DFT results

trigonal Ga₃PAs₂ (#156)
functional: GFN1-xTB (tight binding)
volume per atom: 23.5 Å³ per atom

Y2ZnO4 (R3m)
functional: MACE-MPA-0 (machine-learned potential)
volume per atom: 14.9 Å³ per atom

InGa2P3 (R3), at 4.5 GPa
functional: PBE
volume per atom: 21.4 Å³ per atom

Mg2PBr (R3m)
functional: r2SCAN+D3(BJ)
volume per atom: 26.6 Å³ per atom

rhombohedral K₄HgP₂ (potassium mercury phosphide) (#166)
functional: SevenNet-l3i5 (machine-learned potential)
volume per atom: 36.6 Å³ per atom
lab value: volume 35.78 Å³/atom (diffraction)

hexagonal titanium nitride (#194)
functional: PBE
volume per atom: 9.6 Å³ per atom
lab value: TiN (Fm-3m): volume 9.51 Å³/atom (diffraction)

orthorhombic Hf-Ni-Cu compound Hf₂NiCu (#38), -0.8% biaxial strain in the (010) plane
functional: PBEsol
volume per atom: 16.0 Å³ per atom

orthorhombic CuGe₂N₃ (#36), -0.8% biaxial strain in the (001) plane
functional: PBE
volume per atom: 11.5 Å³ per atom

trigonal WSSe (#164), P-3m1 order with 0% unlike pairs
functional: GFN1-xTB (tight binding)
volume per atom: 17.9 Å³ per atom

monoclinic Ba₄Y₂ScGaSe₁₀ (#8)
functional: PBEsol
volume per atom: 28.3 Å³ per atom

tetrataenite (NiFe)
functional: PBEsol
volume per atom: 10.8 Å³ per atom
lab value: volume 11.49 Å³/atom (diffraction)

tetragonal AgCuCoF₆ (silver copper cobalt fluoride) (#102)
functional: PBE+U
volume per atom: 13.0 Å³ per atom

monoclinic SrHfAu₈Sb₄ (strontium hafnium gold antimonide) (#12)
functional: PBE
volume per atom: 22.5 Å³ per atom

SiGe (P-6m2)
functional: GFN1-xTB (tight binding)
volume per atom: 23.0 Å³ per atom

monoclinic MgZn₃S₄ (magnesium zinc sulfide) (#6), -1.2% uniaxial strain along [010]
functional: PBEsol
volume per atom: 19.9 Å³ per atom

hexagonal cesium nickel chloride (#194), -1.2% uniaxial strain along [0001]
functional: vdW-DF-cx
volume per atom: 25.4 Å³ per atom
lab value: unstrained CsNiCl3 (P63/mmc): volume 25.93 Å³/atom (100 K, diffraction)

vacancy-ordered double perovskite Rb2HfCl6 (Fm-3m)
functional: r2SCAN
volume per atom: 29.0 Å³ per atom

SnHgSe2 (P-4m2)
functional: PBEsol
volume per atom: 32.8 Å³ per atom

rhombohedral Bi₃SbTe₆ (#166)
functional: optB86b-vdW
volume per atom: 34.1 Å³ per atom

tetragonal Ag₂In₂IClBr₂ (#99)
functional: LDA
volume per atom: 30.9 Å³ per atom

orthorhombic Cu₃Se₂ (copper selenide) (#35), -3.6% biaxial strain in the (001) plane
functional: r2SCAN
volume per atom: 16.9 Å³ per atom
lab value: unstrained Cu3Se2 (P-421m): volume 17.54 Å³/atom (diffraction)

monoclinic CaMgCl₄ (calcium magnesium chloride) (#12)
functional: PBE+D3
volume per atom: 25.3 Å³ per atom

rhombohedral KRbCr₂O₃ (potassium rubidium chromium oxide) (#166), at 3 GPa
functional: PET-OMat-S (machine-learned potential)
remark: doubtful: it relaxed to a cell whose proportions differ from the given one's by over 8%
volume per atom: 21.7 Å³ per atom

monoclinic NbZr₂TiO₈ (niobium zirconium titanium oxide) (#12)
functional: MACE-MPA-0 (machine-learned potential)
volume per atom: 12.4 Å³ per atom

Sc2MnNiO6 (P21/c)
functional: PBE+U
volume per atom: 10.2 Å³ per atom

monoclinic Pb₃SeTe₂ (#12), C2/m order
functional: MACE-MPA-0 (machine-learned potential)
volume per atom: 33.7 Å³ per atom

monoclinic Ga₃AlP₄ (gallium aluminum phosphide) (#8), +2% biaxial strain in the (010) plane
functional: GFN1-xTB (tight binding)
volume per atom: 22.8 Å³ per atom

triclinic Ga₄PAs₂Sb (#1), P1 order with 80% unlike pairs
functional: PET-OMat-S (machine-learned potential)
volume per atom: 24.5 Å³ per atom

ZnPbO2 (P4mm), -2% uniaxial strain along [100]
functional: rev-vdW-DF2
volume per atom: 16.4 Å³ per atom

hexagonal SiNiGe (#194)
functional: PBEsol
volume per atom: 13.7 Å³ per atom

Sn3GeS8 (P2/m)
functional: PBE+D3
volume per atom: 22.5 Å³ per atom

orthorhombic TaVO₅ (tantalum vanadium oxide) (#65)
functional: r2SCAN
volume per atom: 17.1 Å³ per atom
lab value: TaVO5 (Pnma): volume 16.19 Å³/atom (diffraction)